Simulation summary

Calculations on Cu2PtNiAl4 (space group Imma) with r2SCAN+rVV10 yield a cell volume per atom of 13 Å³/atom.

Calculations on Cs5AuO2S (space group P4/mmm, #123) with PBEsol yield a cell volume per atom of 36 Å³/atom.

With PBEsol, we obtain for AcFeO6Cl (space group P312) a cell volume per atom of 13 Å³/atom.

Calculations on Na2AlH5 (space group P4/mmm, #123) ((110) biaxial strain, ε = +2.4%) with PBEsol yield a cell volume per atom of 12 Å³/atom.

With N12, we obtain for V3Ru4Zn (space group R-3m, #166) a cell volume per atom of 13 Å³/atom.

Calculations on TaRu2Co (space group Pmm2) with PBEsol yield a cell volume per atom of 13 Å³/atom.

Measurements on LaFeO3 (Pnma) find a volume of 12.14 Å³/atom (275 K, diffraction). With r2SCAN, we obtain for LaFeO3 (space group R-3c, #167) (magnetic configuration: parallel) (remark: doubtful) a cell volume per atom of 12 Å³/atom.

With LDA, we obtain for MgMnSe2 (space group P-4m2, #115) (pressurized to 3 GPa) a cell volume per atom of 24 Å³/atom.

With HSE06, we obtain for NiAs-type BaO (space group P63/mmc, #194) a cell volume per atom of 20 Å³/atom.

In experiments on C4HN5 (P21/c) at ambient pressure, the volume is 12.72 Å³/atom (200 K, diffraction). Calculations on C4HN5 (space group P21/c, #14) (pressurized to 4 GPa) with r2SCAN+D3(BJ)-ATM yield a cell volume per atom of 10 Å³/atom.

Calculations on C12H4F4Br2O2 (space group P-1) with r2SCAN+D3(BJ) yield a cell volume per atom of 13 Å³/atom.

Calculations on BaMgAgGa (space group R3m, #160) with N12 yield a cell volume per atom of 28 Å³/atom.

Calculations on Pd2BiTe (space group P-6m2) (+1.2% uniaxial strain along [1-100]) with HSE06 yield a cell volume per atom of 22 Å³/atom.

With PET-OMat-S (machine-learned potential), we obtain for Mn4AuC2As (space group P-6m2, #187) a cell volume per atom of 12 Å³/atom.

With MACE-MPA-0 (machine-learned potential), we obtain for TiCo6Si5 (space group Cmmm) (at 6 GPa) a cell volume per atom of 11 Å³/atom.

With MACE-MPA-0 (machine-learned potential), we obtain for CdSnBr6 (space group R-3) a cell volume per atom of 32 Å³/atom.

With r2SCAN, we obtain for Sn2Ge3SSe4 (space group R3m, #160) a cell volume per atom of 25 Å³/atom.

Calculations on Ba2PbRu3O9 (space group R-3m, #166) with SevenNet-l3i5 (machine-learned potential) yield a cell volume per atom of 14 Å³/atom.

Calculations on TiWS2Se2 (space group P-3m1, #164) with SCAN+rVV10 yield a cell volume per atom of 20 Å³/atom.

Calculations on Cr3Co (space group Pm-3n, #223) with LDA (remark: doubtful) yield a cell volume per atom of 11 Å³/atom.

Calculations on Fe3Pd8 (space group C2/m) with EAM (force field) yield a cell volume per atom of 14 Å³/atom.

Experiment gives unstrained Al2Cu (I4/mcm) a volume of 14.96 Å³/atom (diffraction). With PBEsol, we obtain for θ-Al2Cu (space group I4/mcm) (-1.2% biaxial strain in the (100) plane) a cell volume per atom of 14 Å³/atom.

Measurements on Mn2B (I4/mcm) find a volume of 9.29 Å³/atom (diffraction). Calculations on Mn2B (space group I4/mcm, #140) with r2SCAN yield a cell volume per atom of 9 Å³/atom.

In the lab, unstrained VPt3 (I4/mmm) shows a volume of 14.58 Å³/atom (diffraction). With MEAM (force field), we obtain for D022 VPt3 (space group I4/mmm) (+1.5% biaxial strain in the (100) plane) a cell volume per atom of 15 Å³/atom.

With PET-OMAD-S+D3(BJ) (machine-learned potential), we obtain for Cd6HgSe7 (space group R3m, #160) a cell volume per atom of 27 Å³/atom.

Experimentally, unstrained SiO2 (P6222) has a volume of 13.23 Å³/atom (diffraction). With Vashishta (force field), we obtain for SiO2 (space group P6222, #180) (+1.2% uniaxial strain parallel to [0001]) a cell volume per atom of 13 Å³/atom.

Calculations on C22H12Te4 (space group P-1, #2) with rVV10 yield a cell volume per atom of 13 Å³/atom.

With PBEsol, we obtain for TiWCoAl6 (space group P2, #3) a cell volume per atom of 15 Å³/atom.

With r2SCAN, we obtain for NaLa2TlSe3S (space group C2/m, #12) (C2/m-ordered, unlike-pair fraction 42%) a cell volume per atom of 30 Å³/atom.

Experimentally, Ca3GeO (Pm-3m) has a volume of 21.14 Å³/atom (diffraction). With r2SCAN, we obtain for Ca3GeO (space group Imma, #74) a cell volume per atom of 21 Å³/atom.

With PET-OMAD-S (machine-learned potential), we obtain for CuIn3Sb2S2 (space group P-4m2) a cell volume per atom of 27 Å³/atom.

Calculations on ordered SnAs0.75P0.25 (space group Pm-3m, #221) with TM yield a cell volume per atom of 22 Å³/atom.